| formula | space group | system | theory | formation energy from the elements [eV atom⁻¹] | experiment |
|---|---|---|---|---|---|
| Nb2SiSe2 | P63/mmc, No. 194 | - | DFT-r2SCAN | -0.69 | - |
| La2Zn17 | R-3m, No. 166 | - | DFT-r2SCAN | -0.30 | formation enthalpy = -473.2 kJ/mol (powder, 298 K, solution calorimetry in liquid tin) |
| Ba2MnO3 | Pnma | - | r²SCAN+U | -2.57 | - |
| ZnBe4Te5 | I-4, No. 82 | - | DFT-HSE06 | -0.51 | - |
| ordered Ga1.5Al5.5O9 | R32, No. 155 | spin-paired calculation | r²SCAN+rVV10 | -2.95 | - |
| Pt2Ga2Si | P-3m1, No. 164 | - | DFT-r2SCAN | -0.51 | - |
| Ta4Tc | I4/m | - | DFT-r2SCAN | -0.25 | - |
| Ti2NbAu2B4 | P21/m, No. 11 | - | DFT-r2SCAN | -0.76 | - |